Simulation summary

When BaCdPt (space group P4/nmm) ((001) plane strained biaxially by +2.4%, remaining dimensions unchanged) is calculated with PBEsol, the D(E) averaged from about 0.2 eV below to about 0.2 eV above E_F is 0.318 states/eV per atom, the strain energy E_s is 8.833 meV atom⁻¹ and the mean in-plane normal stress in the tension-positive convention is 2.213 GPa.
When TlMnF3 (space group Pm-3m) (-2% [001] uniaxial strain) is calculated with PBEsol, the crystallographic density D_x is 7.106 g/cm³, the mean nearest-neighbour distance is 2.262 Å, the shortest Tl nearest-neighbour distance is 2.955 Å, the largest Tl–ligand distance in the first coordination shell is 2.994 Å and the average lateral strain is 0.660 %. Measurements on unstrained TlMnF3 (cubic perovskite, Pm-3m) find a density of 6.79 g/cm³.
When C26H12F6P2S4 (space group P-1) is calculated with rVV10, the formation enthalpy is -0.27 eV per atom.
When HfVSn2S8 (space group P3m1) (FM spin arrangement) is calculated with HSE06+D3(BJ) (remark: doubtful), the theoretical electronic band gap is 0.31 eV.
We ran r2SCAN0 on Cu2InBSe4 (space group Aem2) and found that its photon energy at which the absorption coefficient reaches 10 μm⁻¹ is 2.843 eV, its reflectance at 589 nm is 27.03 %, its real part of the complex refractive index at 589 nm is 3.160, its imaginary part of the refractive index at 589 nm is 0.124, its real part of the complex refractive index at 193 nm is 2.765 and its imaginary part of the refractive index at 193 nm is 1.788.
We ran vdW-DF2 on FeNbF6 (space group Fm-3m) (alternating spin-up and spin-down (111) planes) and found that its theoretical electronic band gap is 0.00 eV.
When Ir3Pt2Al5 (space group P4/mmm) (biaxially strained by +2% in the (001) plane) is calculated with r²SCAN (remark: doubtful), the strain energy E_s is 5.287 meV atom⁻¹.
When InBi4Se7 (space group P-3m1) is calculated with optB86b-vdW (remark: doubtful: the average over energy may be far from the value at the Fermi level itself, and can even change the other way), the D(E) averaged from about 0.4 eV below to about 0.4 eV above E_F is 0.242 states/eV per atom.
We ran r²SCAN on Ni6IrPt (space group P4/mmm) (same cell size and shape as Rh6IrPt) and found that its magnetic moment per atom is 0.84 Bohr magnetons per atom.
We ran mTASK on ThTeF2 (space group Pmmn) (remark: doubtful) and found that its electron band mass is 4.24 m_e.
When Li2AuBi (space group Cmcm) is calculated with WC, the volume is 20.7 Å³/atom. Experiment gives Li2AuBi (F-43m) a volume of 18.38 Å³/atom (diffraction).
When Sc5Hf3As8 (space group R-3m) is calculated with N12, the D(E) averaged from about 0.4 eV below to about 0.4 eV above E_F is 0.349 states/eV per atom.
We ran r²SCAN on SbGa3Se4Te2 (space group Cm) (+1.6% [100] uniaxial strain) and found that its volume is 30.2 Å³/atom.
We ran PBEsol on HfNiGe (space group P-62m) and found that its formation enthalpy is -0.76 eV per atom.
When Ti2SbBi (space group R-3m) is calculated with r²SCAN, the D(E) averaged from about 0.2 eV below to about 0.2 eV above E_F is 0.877 states/eV per atom, the average v_F is 2.378 10⁵ m/s, the Hill shear modulus is 40.96 GPa, the E_VRH is 106.2 GPa, the c11 is 135.7 GPa and the c12 is 54.20 GPa.
When LaAgO3 (space group Ama2) is calculated with optB88-vdW, the volume is 15.4 Å³/atom.